Within r2SCAN, LiAlSe2 (space group P-4m2) (remark: doubtful) is found to have a mh* (harmonic average over directions) of 1.023 m₀.
Within r2SCAN+SOC, CuAl3 (space group No. 11) is found to have a computed electronic band gap of 0.00 eV.
Within PET-OMat-S+D3(BJ) (machine-learned potential), RbSnAs (space group No. 156) is found to have a V/N of 33.3 Å³/atom.
SrCu2Al (space group P63/mmc) was studied in HSE06, where its V/N equals 21.7 Å³/atom.
ordered Mg0.5Cd0.25Zn0.25Te (space group No. 115) (biaxially strained by +1% in the (110) plane) was studied in PBEsol, where its energy relative to the unstrained structure equals 0.761 meV atom⁻¹ and its mean in-plane stress (negative in compression) equals 0.402 GPa.
Within r2SCAN+SOC, ScHfCu4 (space group No. 123) is found to have a heat of formation of -0.20 eV/atom.
Within vdW-DF-cx, TiHfMoSi6 (space group P2) is found to have a DOS within ~0.2 eV of EF of 0.264 states/eV per atom.
Cd2Sc2O5 (space group No. 160) was studied in LDA, where its computed electronic band gap equals 1.57 eV.
Mg3BN3 (space group No. 123) (input space group Pmmm, No. 47) was studied in r2SCAN, where its computed lowest direct band-gap energy E_dir equals 0.873 eV.
BaZnSnSi2 (space group No. 119) was studied in PBEsol (remark: without LO-TO splitting), where its ω_max(Γ) equals 377 1/cm.
V2Pd (space group No. 129) was studied in PBEsol, where its minimum optical phonon frequency ω_min at the Γ point (imaginary modes negative) equals 89.27 1/cm, its phonon-limited in-plane resistivity ρab at 300 K equals 17.63 micro-ohm cm, its phonon-limited resistivity along the c axis at 300 K equals 52.43 micro-ohm cm, its electron-phonon coupling constant λ equals 0.489 and its mean free path le of conduction electrons at 300 K equals 5.130 nm.
Experiment gives unstrained Co2MnGa (Fm-3m) a band gap of 0 eV (a metal, no gap). Heusler Co2MnGa (space group No. 225) (biaxially strained by +1% in the (111) plane) was studied in N12, where its computed electronic band gap equals 0.00 eV.